1. ordered InP0.6As0.4 (R3m): PET-OMat-S (machine-learned potential) modulus of rigidity (Hill average) 29.03 GPa, E_Hill 73.70 GPa, elastic stiffness coefficient c11 97.89 GPa, elastic stiffness coefficient c12 33.88 GPa, elastic stiffness coefficient c13 27.58 GPa, elastic stiffness coefficient c33 105.3 GPa
2. SnPb3TeSe3 (Cm): PBEsol modulus of rigidity (Hill average) 24.04 GPa, E_Hill 60.68 GPa, νH 0.262, polycrystalline longitudinal elastic wave velocity vl 3.142 km/s, isotropic aggregate VS 1.784 km/s, elastic-constant Debye temperature TD 189.3 K
3. GaAl2NAs2 (P3m1): PET-MAD-S 1.6 (machine-learned potential) modulus of rigidity (Hill average) 41.82 GPa, E_Hill 108.6 GPa, elastic stiffness coefficient c11 135.9 GPa, elastic stiffness coefficient c12 67.16 GPa, elastic stiffness coefficient c13 50.55 GPa, elastic stiffness coefficient c33 207.9 GPa
4. Hf2Ti2CN3 (Pmm2): MACE-MPA-0 (machine-learned potential) modulus of rigidity (Hill average) 168.0 GPa, E_Hill 418.3 GPa, νH 0.245, polycrystalline longitudinal elastic wave velocity vl 7.154 km/s, isotropic aggregate VS 4.156 km/s, elastic-constant Debye temperature TD 620.8 K
5. Fe3Co2Ni (P4/mmm): MEAM (force field) modulus of rigidity (Hill average) 65.76 GPa, E_Hill 177.9 GPa, elastic stiffness coefficient c11 228.4 GPa, elastic stiffness coefficient c12 187.8 GPa, elastic stiffness coefficient c13 189.7 GPa, elastic stiffness coefficient c33 222.2 GPa
6. ordered Sn0.2Ge0.2Si0.6 (R3m): MACE-MPA-0 (machine-learned potential) modulus of rigidity (Hill average) 31.12 GPa, E_Hill 81.68 GPa, elastic stiffness coefficient c11 117.2 GPa, elastic stiffness coefficient c12 49.39 GPa, elastic stiffness coefficient c13 46.90 GPa, elastic stiffness coefficient c33 133.4 GPa
7. MgCd2CoO4 (P3m1): SevenNet-0 (machine-learned potential) (remark: not the ground state) modulus of rigidity (Hill average) 22.24 GPa, E_Hill 61.96 GPa, elastic stiffness coefficient c11 125.4 GPa, elastic stiffness coefficient c12 77.96 GPa, elastic stiffness coefficient c13 80.12 GPa, elastic stiffness coefficient c33 145.7 GPa
8. thortveitite-type lutetium disilicate: PBEsol modulus of rigidity (Hill average) 66.04 GPa, E_Hill 173.3 GPa, νH 0.312, polycrystalline longitudinal elastic wave velocity vl 6.221 km/s, isotropic aggregate VS 3.249 km/s; vs lab value: Young's modulus = 178 GPa
9. Zr3GeO8 (Cmmm): MACE-MPA-0 (machine-learned potential) modulus of rigidity (Hill average) 83.97 GPa, E_Hill 218.2 GPa, νH 0.299, polycrystalline longitudinal elastic wave velocity vl 7.443 km/s, isotropic aggregate VS 3.984 km/s, elastic-constant Debye temperature TD 572.3 K
10. Sc2CoZn4Pb4 (Pmm2): SevenNet-l3i5 (machine-learned potential) modulus of rigidity (Hill average) 14.76 GPa, E_Hill 40.86 GPa
11. rocksalt caesium bromide (Fm-3m): PBE modulus of rigidity (Hill average) 5.14 GPa, E_Hill 13.23 GPa, ΔE relative to the CsCl-type structure -39.90 meV per atom, νH 0.287, polycrystalline longitudinal elastic wave velocity vl 2.216 km/s; vs lab value: CsBr (CsCl structure, Pm-3m): shear modulus = 8.85 GPa (polycrystal, 298 K, Voigt-Reuss-Hill average of single-crystal constants, from single-crystal elastic constants); CsBr (CsCl type, Pm-3m): longitudinal speed of sound = 2.491 km/s (single crystal, 286 K, Hill average of single-crystal constants, ultrasonic pulse); CsBr (Pm-3m): Young's modulus = 22.7 GPa (polycrystal, 260 K, Hill average computed from single-crystal elastic constants), Poisson's ratio = 0.27 (isotropic value compiled from measured elastic data)
12. orthorhombic Li2NiO2: MACE-MPA-0 (machine-learned potential) (remark: doubtful: it relaxed to a cell whose proportions differ from the given one's by over 8%) modulus of rigidity (Hill average) 40.94 GPa, E_Hill 101.8 GPa, νH 0.243, polycrystalline longitudinal elastic wave velocity vl 6.041 km/s, isotropic aggregate VS 3.519 km/s, elastic-constant Debye temperature TD 530.7 K
13. double perovskite MgLa2ZrO6: MACE-MPA-0 (machine-learned potential) modulus of rigidity (Hill average) 67.08 GPa, E_Hill 172.7 GPa
14. Hg4SSeTe2 (P3m1): Stillinger-Weber (force field) modulus of rigidity (Hill average) 16.25 GPa, E_Hill 43.88 GPa, elastic stiffness coefficient c11 70.07 GPa, elastic stiffness coefficient c12 38.86 GPa, elastic stiffness coefficient c13 35.87 GPa, elastic stiffness coefficient c33 77.36 GPa
15. InBPAs (P-4m2): PBE modulus of rigidity (Hill average) 40.13 GPa, E_Hill 103.7 GPa, elastic stiffness coefficient c11 132.8 GPa, elastic stiffness coefficient c12 52.21 GPa, elastic stiffness coefficient c13 55.72 GPa, elastic stiffness coefficient c33 156.9 GPa
16. rubidium tetrachloroplatinate(II) (Rb2PtCl4) (P4/mmm): PBE modulus of rigidity (Hill average) 6.44 GPa, E_Hill 16.12 GPa, elastic stiffness coefficient c11 21.37 GPa, elastic stiffness coefficient c12 4.03 GPa, elastic stiffness coefficient c13 6.56 GPa